Simulation summary

K2MgH4 (I4/mmm) by rev-vdW-DF2 -> mean atomic volume 15.4 A^3/atom; vs lab value: volume = 15.82 Å³/atom (diffraction)